According to r²SCAN, LiCrGe2O6 (C2/c) has a maximum spin magnetic moment on a single atom of 2.516 μ_B. When LiCrGe2O6 (P21/c) is measured, the ordered moment is 2.33 μB (for Cr).
According to PBEsol+DMFT, the (110) surface of WMn2Ga (P4/mmm) (8.4 Å film) has a largest long-lived d-shell local moment in the paramagnetic state of 1.661 μ_B, a largest unscreened (instantaneous) d-shell local moment of 2.529 μ_B and an effective mass enhancement of 2.561.
At the HISS level, the (11-20) surface of TlGeSbBr6 (P312) (10.7 Å film) (remark: doubtful: the cells may differ in a second way, such as a distortion that only some of them made, so their differences needn't come from the stated change) shows a computed electronic band gap of 3.27 eV.
According to r2SCAN+D3(BJ), a freestanding sheet of Zr4S7Se (Cm) (2 layers thick) has an EA of 5.30 eV.
At the r²SCAN level, a neutral Ga vacancy (site 1 of 6) in Ga3AlAs4 (P3m1) (48-atom cell, from the pure elements) shows a formation enthalpy of 3.79 eV.
At the HSE12s level, Hf3Rh2NiGa3 (P-62m) shows a DOS near E_F (about ±0.2 eV) of 0.386 states/eV per atom.
At the MACE-MPA-0 (machine-learned potential) level, Ag2Al2SSe3 (C2) shows a wavenumber of the lowest-lying optical phonon at the Brillouin zone centre (negative if imaginary) of 27.50 cm-1.
According to LDA, Sr2PdCuAs2 (P-6m2) has a DOS near E_F (about ±0.2 eV) of 0.305 states/eV per atom.